DFT results

[hybrid DFT (HSE06)] NbNiMo4 (Cmmm): mean atomic volume = 15.1 Å³/atom
[DFT (PBEsol)] Au-Co-Sn compound Au2CoSn (Fm-3m) (remark: not the ground state): frequency of the lowest Γ-point optical mode (negative values denote imaginary frequencies) = 88.75 cm^-1
[HSEsol] Nb-Mo-Co compound NbMo3Co3 (P-6m2), uniaxial strain ε = -1.5% along [11-20]: calculated band gap = 0.00 eV
[WC] AuCuBrI (P3m1) (remark: doubtful: the gap is so narrow that the bands may be crossed or inverted): calculated lowest direct bandgap = 0.079 eV
[MACE-MPA-0+D3(BJ) (machine-learned potential)] Sb2Se2Te (R-3m), uniaxial strain ε = -1% along [11-20]: mean atomic volume = 27.8 Å³/atom [expt.: unstrained Sb2Se2Te (R3m): volume 28.79 Å³/atom (diffraction)]
[hybrid DFT (HSE06)] ordered Mg0.25Cd0.75Se0.25Te0.75 (Cm): ρ_calc = 5.145 g/cc, mean distance to the closest neighbouring atom = 2.732 Å, length of lattice vector a = 16.81 Å, cell length b = 4.552 Å, unit-cell parameter c = 7.858 Å, lattice angle β of the conventional cell = 117.9 degrees
[PBEsol+DMFT] Fe-Co-Pt-Ni compound Fe4Co2PtNi3 (Amm2): highest long-lived on-site d-electron moment in the paramagnetic (PM) phase = 2.431 μ_B, largest instantaneous d-shell magnetic moment = 2.710 μ_B
[DFT (r2SCAN)] Ga7P2N4Sb (R3m): mean atomic volume = 16.2 Å³/atom